Crystal; Symmetry; System; Functional; Remark; Result; expt.
GaAlPSb; Pmm2; -; r²SCAN; -; hole mass (harmonic mean over directions) 0.189 m_e; -
HfSiO4; P-4m2; -; GGA-PBEsol; -; volume 9.9 Å³ per atom; HfSiO4 (I41/amd): volume 10.73 Å³/atom (diffraction)
Ta5VN6; P-62m; -; GGA-PBEsol; -; volume 10.9 Å³ per atom; -
ordered AlAs0.8Sb0.2; I-4m2; -0.5% biaxial strain in the (001) plane; GGA-PBEsol; without LO-TO splitting; highest zone-center phonon frequency 377 cm⁻¹; -
CaBi2SnO6; R-3; -0.75% biaxial strain in the (0001) plane; PBE+D3(BJ); -; "energy relative to the unstrained cell 1.167 meV/atom; mean in-plane stress, positive in tension -1.691 GPa"; -
Ba2CrVO6; Fm-3m; -; r²SCAN; -; net magnetic moment 0.00 μB per atom; -
ordered MgS0.25Se0.75; R3m; -; GGA-PBEsol; -; volume 25.2 Å³ per atom; -
CdZnS2; P3m1; -; GGA-PBEsol; -; volume 21.9 Å³ per atom; -